{"compound": "Mg4CePtAg2", "space_group": "R-3m", "system": "-0.5% uniaxial strain along [11-20]", "method": "DFT (PBEsol)", "volume [Å³/atom]": 20.4}
{"compound": "MoTe2", "system": "sheet", "method": "DFT (LDA)", "lowest optical phonon at the zone centre (negative if imaginary) [cm⁻¹]": 120.0}
{"compound": "Al2InN3", "space_group": "Immm", "system": "keeping the GaAl2N3 lattice", "method": "GW (G0W0 from PBE)", "calculated smallest direct gap [eV]": 4.548}
{"compound": "MoWSe4", "space_group": "P-6m2", "system": "under +1.2% shear between [1-100] and [11-20]", "method": "rSCAN", "calculated smallest direct gap [eV]": 1.418, "experiment": "unstrained MoWSe4 (alloy, P63/mmc): smallest direct gap = 1.56 eV (optical absorption at room temperature)"}